DFT results

1. silica (I-42d): HSE06 calculated direct gap Eg^dir 7.88 eV [experiment: SiO2 (P42/mnm): optical gap 8.75 eV (single crystal, 290 K, optical absorption threshold)]
2. Ca2InRuO6 (C2/m): r2SCAN shear modulus 64 GPa, elastic modulus 169 GPa
3. Ge2TeSe (R-3m), gap: own, wavelength: 248, period: 100, width: 30, height: 150: r2SCAN, with independent particles n (film, λ = 248 nm) 0.51, k (film, λ = 248 nm) 2.27
4. NaSc3Se4 (R-3m): r2SCAN mean atomic volume 21.6 Å^3/atom
5. PRaRh (210) surface (P213): r2SCAN work function φ 2.70 eV
6. HgZn2SeS2 (Cmc21): DD-RSH-CAM with spin-orbit coupling calculated difference between the lowest direct and fundamental band gaps (E_dir − Eg) in DD-RSH-CAM 0.00 eV
7. chalcopyrite magnesium germanium arsenide: HSE06+D3 mean atomic volume 23.7 Å^3/atom
8. BaSr2(PO4)2 (R3m): r2SCAN D_calc 4.73 g/cc, energy relative to competing phases 16 meV per atom, crystal binding energy relative to isolated atoms 5.84 eV/atom